BiAsTe2 [P3m1]
functional: PBE+D3(BJ)
lattice constant a: 4.219 Å
lattice constant c: 22.96 Å
density: 7.589 g/cm³
mean distance to the nearest neighbour: 2.946 Å

Ga2AlAs3 [Imm2]
functional: DFT-PBE
lattice constant a: 4.064 Å
lattice constant b: 12.19 Å
lattice constant c: 5.743 Å
density: 4.568 g/cm³
mean distance to the nearest neighbour: 2.484 Å

PbSnSeTe [P4/mmm], uniaxially strained by -1% along [110]
functional: DFT (LDA)
lattice constant a: 4.341 Å
lattice constant c: 6.141 Å
density: 7.639 g/cm³
mean distance to the nearest neighbour: 3.054 Å
shortest distance from Se to its first shell of neighbours: 3.054 Å
longest distance from Se to its first shell of neighbours: 3.086 Å

InGaAsSb [R3m], biaxially strained by +1.5% in the (0001) plane
functional: DFT-PBE
lattice constant a: 4.452 Å
lattice constant c: 21.32 Å
density: 5.188 g/cm³
mean distance to the nearest neighbour: 2.604 Å
shortest distance from In to its first shell of neighbours: 2.712 Å
longest distance from In to its first shell of neighbours: 2.874 Å

SrFePt [Imma], -2.4% uniaxial strain along [100]
functional: DFT-PBEsol
lattice constant a: 5.019 Å
lattice constant b: 5.700 Å
lattice constant c: 7.724 Å
density: 10.18 g/cm³
mean distance to the nearest neighbour: 2.753 Å
shortest distance from Sr to its first shell of neighbours: 3.041 Å

monoclinic ZrO2 [P21/c], -1.5% biaxial strain in the (001) plane
functional: DFT-PBEsol
lattice constant a: 5.051 Å
lattice constant b: 5.134 Å
lattice constant c: 5.371 Å
density: 5.950 g/cm³
mean distance to the nearest neighbour: 2.059 Å
shortest distance from Zr to its first shell of neighbours: 2.023 Å
experimental value: ZrO2 (monoclinic (baddeleyite), P21/c): a = 5.145, b = 5.208 Å (on the paper's own axes); unstrained ZrO2 (monoclinic, P21/c): density 5.73 g/cm³ (free from Hf)

RuNiTi2 [P4/mmm], at 6 GPa
functional: DFT-PBE
lattice constant a: 3.051 Å
lattice constant c: 5.889 Å
density: 7.740 g/cm³
mean distance to the nearest neighbour: 2.604 Å
mean distance from the Ti site to its 14 nearest neighbours: 2.785 Å

TiMoN2 [Pmm2], biaxially strained by +1% in the (100) plane
functional: DFT-PBEsol
lattice constant a: 2.742 Å
lattice constant b: 2.874 Å
lattice constant c: 4.959 Å
density: 7.301 g/cm³
mean distance to the nearest neighbour: 2.140 Å
shortest distance from N to its first shell of neighbours: 2.138 Å

HfGe2TiO8 [Pmm2], uniaxially strained by +3% along [010]
functional: PBE+D3(BJ)
lattice constant a: 3.041 Å
lattice constant b: 3.791 Å
lattice constant c: 11.83 Å
density: 6.082 g/cm³
mean distance to the nearest neighbour: 1.899 Å
shortest distance from O to its first shell of neighbours: 1.806 Å

VMoN2 [P63/mmc], +0.8% biaxial strain in the (0001) plane
functional: DFT-PBE
lattice constant a: 2.817 Å
lattice constant c: 11.01 Å
density: 7.675 g/cm³
mean distance to the nearest neighbour: 2.104 Å
shortest distance from V to its first shell of neighbours: 2.075 Å
longest distance from V to its first shell of neighbours: 2.075 Å

TaMo3S8 [P-6m2], biaxially strained by +3% in the (0001) plane
functional: PBE+D3(BJ)
lattice constant a: 3.283 Å
lattice constant c: 23.83 Å
density: 5.415 g/cm³
mean distance to the nearest neighbour: 2.439 Å
shortest distance from Mo to its first shell of neighbours: 2.430 Å
longest distance from Mo to its first shell of neighbours: 2.432 Å

MgZn3O4 [P3m1], biaxially strained by -1% in the (0001) plane
functional: DFT-r2SCAN
lattice constant a: 3.219 Å
lattice constant c: 10.47 Å
density: 5.027 g/cm³
mean distance to the nearest neighbour: 1.966 Å
shortest distance from Zn to its first shell of neighbours: 1.967 Å
longest distance from Zn to its first shell of neighbours: 1.980 Å

Ba2LaTaO6 [R-3], biaxially strained by +2% in the (0001) plane
functional: DFT-PBEsol
lattice constant a: 6.260 Å
lattice constant c: 14.44 Å
density: 7.022 g/cm³
mean distance to the nearest neighbour: 2.200 Å
shortest distance from Ba to its first shell of neighbours: 2.752 Å
longest distance from Ba to its first shell of neighbours: 3.178 Å

EuGa2Te4 [Cccm]
functional: PBE+U
lattice constant a: 6.812 Å
lattice constant b: 11.76 Å
lattice constant c: 11.83 Å

Ga4SnO8 [C2/m], biaxially strained by +4.5% in the (100) plane
functional: DFT-PBE
lattice constant a: 11.96 Å
lattice constant b: 3.279 Å
lattice constant c: 10.16 Å
density: 5.368 g/cm³
mean distance to the nearest neighbour: 1.947 Å
shortest distance from O to its first shell of neighbours: 1.894 Å

Cd5HgS6 [Cm], +1% biaxial strain in the (001) plane
functional: DFT-PBEsol
lattice constant a: 21.67 Å
lattice constant b: 4.176 Å
lattice constant c: 7.101 Å
density: 5.246 g/cm³
mean distance to the nearest neighbour: 2.534 Å
shortest distance from Cd to its first shell of neighbours: 2.531 Å

vacancy-ordered double perovskite Cs2TiCl6
functional: DFT-r2SCAN
lattice constant a: 10.31 Å
density: 3.186 g/cm³
mean distance to the nearest neighbour: 2.644 Å
shortest distance from Cs to its first shell of neighbours: 3.654 Å
longest distance from Cs to its first shell of neighbours: 3.654 Å
experimental value: a = 10.22 Å (K2PtCl6 type), density 3.28 g/cm³ (298 K)

ZrTiN [Pmn21]
functional: DFT-PBEsol
lattice constant a: 3.145 Å
lattice constant b: 5.160 Å
lattice constant c: 5.137 Å
density: 6.098 g/cm³
mean distance to the nearest neighbour: 2.131 Å

CoCuTe4 [P21/c]
functional: DFT-PBEsol
lattice constant a: 6.408 Å
lattice constant b: 6.324 Å
lattice constant c: 6.319 Å
density: 8.211 g/cm³
mean distance to the nearest neighbour: 2.554 Å
β of the conventional cell: 91.72 °

Sn2Ge2Se3Te [Pm], +1.6% uniaxial strain along [010]
functional: rev-vdW-DF2
lattice constant a: 4.582 Å
lattice constant b: 4.152 Å
lattice constant c: 11.37 Å
density: 5.738 g/cm³
mean distance to the nearest neighbour: 2.707 Å
shortest distance from Sn to its first shell of neighbours: 2.789 Å

Tl5CrF9 [Pmc21]
functional: PBE+U
lattice constant a: 7.873 Å
lattice constant b: 11.37 Å
lattice constant c: 6.782 Å

perovskite-type RbNbO3 [Amm2], biaxially strained by -4.5% in the (001) plane
functional: DFT-PBEsol
lattice constant a: 3.805 Å
lattice constant b: 5.533 Å
lattice constant c: 6.030 Å
density: 5.922 g/cm³
mean distance to the nearest neighbour: 2.049 Å
shortest distance from O to its first shell of neighbours: 1.854 Å
experimental value: RbNbO3 (Amm2): a = 3.991, b = 5.822, c = 5.864 Å (300 K, diffraction, on the paper's own axes)

Tb2Mn2O7 [Fd-3m]
functional: PBE+U
lattice constant a: 10.06 Å
experimental value: a = 9.972 Å

MnCoPd3Ni3 [P4mm], +2% uniaxial strain along [001]
functional: DFT-PBE
lattice constant a: 3.728 Å
lattice constant c: 7.530 Å
density: 9.665 g/cm³
mean distance to the nearest neighbour: 2.576 Å
shortest distance from Ni to its first shell of neighbours: 2.544 Å
longest distance from Ni to its first shell of neighbours: 2.700 Å

Ba3ZnP2S [P4/mmm], at 1.5 GPa
functional: DFT-PBE
lattice constant a: 4.601 Å
lattice constant c: 10.79 Å
density: 4.154 g/cm³
mean distance to the nearest neighbour: 2.726 Å
shortest distance from Ba to its first shell of neighbours: 3.094 Å
longest distance from Ba to its first shell of neighbours: 3.255 Å

Nb2Si3C5 [R3m], +2% uniaxial strain along [0001]
functional: DFT-PBEsol
lattice constant a: 3.158 Å
lattice constant c: 41.42 Å
density: 4.596 g/cm³
mean distance to the nearest neighbour: 1.945 Å
shortest distance from C to its first shell of neighbours: 1.893 Å
longest distance from C to its first shell of neighbours: 2.185 Å

Sc5GaN6 [P4/mmm], biaxially strained by -1% in the (001) plane
functional: DFT-PBEsol
lattice constant a: 3.115 Å
lattice constant c: 13.36 Å
density: 4.849 g/cm³
mean distance to the nearest neighbour: 2.184 Å
shortest distance from N to its first shell of neighbours: 2.159 Å
longest distance from N to its first shell of neighbours: 2.271 Å

Ti2Nb3VN6 [P3m1], +3% biaxial strain in the (0001) plane
functional: DFT-PBEsol
lattice constant a: 3.095 Å
lattice constant c: 14.52 Å
density: 7.022 g/cm³
mean distance to the nearest neighbour: 2.142 Å
shortest distance from V to its first shell of neighbours: 2.076 Å
longest distance from V to its first shell of neighbours: 2.129 Å

Ti2IrNiSi2 [P21/m]
functional: DFT-PBE
lattice constant a: 6.231 Å
lattice constant b: 3.757 Å
lattice constant c: 7.162 Å
density: 7.979 g/cm³
mean distance to the nearest neighbour: 2.433 Å
β of the conventional cell: 90.40 °

Ga3Al3Sb3Bi2As [Cm], at 1.5 GPa
functional: DFT-PBE
lattice constant a: 7.519 Å
lattice constant b: 13.03 Å
lattice constant c: 7.517 Å
density: 5.488 g/cm³
mean distance to the nearest neighbour: 2.597 Å
shortest distance from Al to its first shell of neighbours: 2.480 Å

ScNbO4 [P-4m2]
functional: DFT-PBE
lattice constant a: 3.516 Å
lattice constant c: 5.266 Å
density: 5.149 g/cm³
mean distance to the nearest neighbour: 2.015 Å

2H-SiGe, uniaxially strained by -0.75% along [1-100]
functional: DFT-PBEsol
lattice constant a: 3.879 Å
lattice constant c: 6.447 Å
density: 3.962 g/cm³
mean distance to the nearest neighbour: 2.384 Å
shortest distance from Si to its first shell of neighbours: 2.384 Å
longest distance from Si to its first shell of neighbours: 2.408 Å